First-principles data

1. C27H18Br2 [C2]: HSE theoretical minimum vertical gap between the valence and conduction bands 4.05 eV, theoretical Eg (with SOC) 4.05 eV
2. Ga9RbCs2 [I-4m2]: HSE theoretical minimum vertical gap between the valence and conduction bands 0.75 eV, theoretical Eg (with SOC) 0.52 eV
3. BiAgRbBr6 [C2]: HSE theoretical minimum vertical gap between the valence and conduction bands 1.29 eV, theoretical Eg (with SOC) 1.11 eV
4. AgPdCl6 [C2/c]: HSE theoretical minimum vertical gap between the valence and conduction bands 1.30 eV
5. TlLiNa2Cl6 [R3]: HSE theoretical minimum vertical gap between the valence and conduction bands 3.87 eV, theoretical Eg (with SOC) 3.83 eV, theoretical lowest direct bandgap including spin-orbit interaction 3.85 eV
6. SrBa2As2 [P21/c]: HSE theoretical minimum vertical gap between the valence and conduction bands 1.96 eV, theoretical Eg (with SOC) 1.90 eV
7. Ba2HOI [C2/m]: HSE theoretical minimum vertical gap between the valence and conduction bands 4.55 eV, theoretical Eg (with SOC) 4.11 eV, theoretical lowest direct bandgap including spin-orbit interaction 4.52 eV
8. C2H14B2N2 [P21/c]: HSE theoretical minimum vertical gap between the valence and conduction bands 7.40 eV, theoretical Eg (with SOC) 7.38 eV
9. Au2CeRb2Se4 [C2/m]: HSE theoretical minimum vertical gap between the valence and conduction bands 1.08 eV, theoretical Eg (with SOC) 0.79 eV, theoretical lowest direct bandgap including spin-orbit interaction 0.97 eV
10. caustic potash (KOH) [P21/c]: r²SCAN theoretical minimum vertical gap between the valence and conduction bands 4.58 eV
11. Ba3SiSe5 [Pnma]: HSE theoretical minimum vertical gap between the valence and conduction bands 3.17 eV, theoretical Eg (with SOC) 3.01 eV; vs experimental value: band gap = 2.58 eV (orthorhombic)
12. Bi2Au3RbCs2 [R-3m]: r2SCAN+rVV10 theoretical minimum vertical gap between the valence and conduction bands 1.61 eV, theoretical Eg (with SOC) 1.07 eV
13. RaSbO2Cl [Cmcm]: HSE theoretical minimum vertical gap between the valence and conduction bands 3.77 eV, theoretical Eg (with SOC) 3.75 eV, theoretical lowest direct bandgap including spin-orbit interaction 3.75 eV
14. cubic RbBH4 [F-43m]: HSE theoretical minimum vertical gap between the valence and conduction bands 7.45 eV, theoretical Eg (with SOC) 7.34 eV
15. Mn3Fr2S4 [Ibam]: HSE theoretical minimum vertical gap between the valence and conduction bands 3.51 eV, theoretical Eg (with SOC) 3.45 eV
16. RbCdCo2Br8 [R-3]: HSE theoretical minimum vertical gap between the valence and conduction bands 0.22 eV
17. K2AlBr5 [I4mm]: HSE theoretical minimum vertical gap between the valence and conduction bands 4.49 eV, theoretical Eg (with SOC) 4.43 eV
18. Mo2YRbO8 [P-3m1]: HSE theoretical minimum vertical gap between the valence and conduction bands 5.57 eV, theoretical Eg (with SOC) 5.53 eV
19. CoFe(PO4)F [Cc]: HSE theoretical minimum vertical gap between the valence and conduction bands 3.57 eV
20. ReEuH9 [P63/mmc]: HSE theoretical minimum vertical gap between the valence and conduction bands 2.45 eV, theoretical Eg (with SOC) 2.23 eV
21. U3Tl2SbO12 [C2/m]: HSE theoretical minimum vertical gap between the valence and conduction bands 2.91 eV
22. PdSiS3 [C2/m]: HSE theoretical minimum vertical gap between the valence and conduction bands 2.63 eV, theoretical Eg (with SOC) 2.32 eV
23. Cs2RbOF [Cmcm]: HSE theoretical minimum vertical gap between the valence and conduction bands 3.08 eV, theoretical Eg (with SOC) 2.90 eV
24. stannous sulfide (SnS) [R3m]: r2SCAN+rVV10 theoretical minimum vertical gap between the valence and conduction bands 0.24 eV, theoretical Eg (with SOC) 0.11 eV; vs experimental value: SnS (alpha-SnS, orthorhombic Pnma): smallest direct gap = 1.39 eV (single crystal, 27 K, spectroscopic ellipsometry); SnS (orthorhombic, Pnma): band gap = 1.07 eV (ceramic)